| formula | symmetry | case | method | remark | result | measured |
|---|---|---|---|---|---|---|
| LaAg5 | F-43m | - | PET-OMat-S (machine-learned potential) | - | incompressibility 74 GPa | - |
| Rb2WOCl5 | I4mm | uniaxially strained by +0.75% along [001] | r²SCAN+D3(BJ) | - | atomic volume 26.1 A^3/atom | - |
| Mn3FeNi2 | P4/mmm | - | r2SCAN meta-GGA | - | magnetic moment 2.62 μB/atom | - |
| BaPd2Al3 | P6/mmm | - | GGA-PBEsol | - | density of states within about 0.2 eV of the Fermi energy 0.693 states/eV per atom; isotropically averaged Drude plasma energy 5.633 eV; c-axis Drude plasma frequency 6.789 eV; product of resistivity and electron mean free path, averaged over directions 10.07 10⁻¹⁶ Ω m²; (ρλ)_ab 11.65 10⁻¹⁶ Ω m²; ρ0λ along c 7.929 10⁻¹⁶ Ω m² | - |
| Ba3Fe2S6 | I4/mmm | - | HSE06 hybrid DFT | not the ground state | calculated band-gap energy 0.00 eV | - |
| RbMg4Sb3 | P4/mmm | - | vdW-DF2 | - | elastic constant C13 8.39 GPa; elastic constant C33 32.06 GPa; elastic constant C44 3.08 GPa; VRH Poisson's ratio 0.311; vL (polycrystal) 3.079 km/s; transverse wave speed cT in a polycrystalline solid 1.612 km/s | - |
| LaAg2Zn | R-3m | - | r2SCAN meta-GGA | - | enthalpy of formation -0.23 eV/atom | - |
| lithium hexafluorotitanate | P-31m | - | r2SCAN meta-GGA | - | static dielectric constant ε0 10.0 | - |
| Ca2Cl3F | Pmn2_1 | - | GGA-PBEsol | - | static dielectric constant ε0 10.1 | - |
| Hg5SeTe4 | I-4 | - | Stillinger-Weber (force field) | - | elastic constant C44 18.39 GPa; VRH Poisson's ratio 0.346; vL (polycrystal) 2.808 km/s; transverse wave speed cT in a polycrystalline solid 1.363 km/s; Debye temperature (elastic) 142.9 K | - |
| NaAgHgGeSSe3 | P1 | +1% (010) biaxial strain | HSE06 hybrid DFT | - | calculated minimum direct band gap 1.269 eV; E_strain 0.671 meV atom⁻¹; average of the two in-plane principal stresses (tension taken as positive) 0.410 GPa | - |
| WRuPtNi | I-4m2 | - | GGA-PBEsol | - | elastic constant C13 246.4 GPa; elastic constant C33 465.7 GPa; elastic constant C44 170.2 GPa; isotropically averaged Drude plasma energy 4.655 eV; ab-plane unscreened plasma frequency 4.464 eV; c-axis Drude plasma frequency 5.014 eV | - |
| A15 molybdenum | - | - | BEEF-vdW | - | density of states within about 0.2 eV of the Fermi energy 0.593 states/eV per atom | - |
| 2H-carborundum | P6_3mc | [11-20]–[1-100] shear strain: +3.6% | Tersoff (force field) | without LO-TO splitting | maximum zone-center phonon frequency (no LO-TO splitting) 1018 cm^-1 | unstrained SiC (3-layer polytype, F-43m): highest zone-centre phonon 795 cm⁻¹ (Raman) |
| BaEu4Y | P4/mmm | - | GGA-PBEsol | without LO-TO splitting | maximum zone-center phonon frequency (no LO-TO splitting) 109 cm^-1 | - |
| Hg4Se2STe | Amm2 | - | DFT-LDA | - | ΔH_mix relative to Hg4S3Te (Amm2) and Hg4Se3Te (Amm2) 4.591 meV atom⁻¹ | - |
| AgCu | Pm-3m | lattice parameters set to PdCu values | vdW-DF-cx | - | density of states within about 0.2 eV of the Fermi energy 0.281 states/eV per atom | - |
| YNaSTe | R3m | - | GGA-PBEsol | - | enthalpy of formation -1.53 eV/atom | - |
| Mg3N2 | P63/mmc | +1% biaxial strain in the (0001) plane | revPBE0 | - | calculated band-gap energy 3.17 eV | unstrained Mg3N2 (anti-bixbyite, Ia-3): band gap 2.8 eV |
| Sc3InN4 | I4/mmm | uniaxially strained by +1% along [001] | PET-OMAD-S (machine-learned potential) | - | atomic volume 11.6 A^3/atom | - |
| AlB3N4 | P-43m | -1.5% uniaxial strain along [110] | GGA-PBEsol | - | E_strain 3.082 meV atom⁻¹; stress along the uniaxial loading direction (positive for tension) -9.406 GPa | - |
| SnSi6C | P3m1 | - | GGA-PBEsol | - | atomic volume 19.0 A^3/atom | - |
| K2H2S | C2/c | - | GGA-PBEsol | without LO-TO splitting | maximum zone-center phonon frequency (no LO-TO splitting) 3951 cm^-1 | - |
| tungsten triselenide | Pm-3m | +0.8% (001) biaxial strain | HSE06 hybrid DFT | - | atomic volume 29.7 A^3/atom | - |
| MgAgAlTe3 | Cm | - | HSE06 hybrid DFT | - | theoretical density 4.705 g/cm³; average distance from each atom to its closest neighbor 2.668 Å; unit-cell edge length a 14.86 Å; cell parameter along the b axis 4.427 Å; unit-cell edge length c 6.453 Å; β (conventional cell) 115.7 degrees | - |
| BaZn2P2 | P-3m1 | - | GLLB-SC | - | orientationally averaged effective hole mass (harmonic average) 0.242 m_e | - |
| W2AlC | P63/mmc | - | GGA-PBEsol | - | density of states within about 0.2 eV of the Fermi energy 0.612 states/eV per atom | - |
| W4Nb3Mo | Cm | - | SevenNet-l3i5 (machine-learned potential) | - | enthalpy of formation -0.10 eV/atom | - |
| KLiS | P-6m2 | - | optPBE-vdW | - | arithmetic mean of the Voigt and Reuss shear moduli 18.70 GPa; Hill-averaged Young's modulus 45.86 GPa; elastic constant C11 66.12 GPa; elastic constant C12 19.60 GPa; elastic constant C13 8.79 GPa | - |
| TaRh | P4/mmm | - | r²SCAN+SOC | - | density of states within about 0.2 eV of the Fermi energy 0.720 states/eV per atom | - |
| Zr2Cu4ZnAl | P-3m1 | - | GGA-PBEsol | - | density of states within about 0.2 eV of the Fermi energy 0.414 states/eV per atom; arithmetic mean of the Voigt and Reuss shear moduli 62.92 GPa; Hill-averaged Young's modulus 164.1 GPa; elastic constant C11 231.1 GPa; elastic constant C12 101.5 GPa; elastic constant C13 84.87 GPa | - |
| ZrAl2Ge | I4/mmm | - | GGA-PBEsol | - | ρ(300 K) 25.2 uOhm cm | - |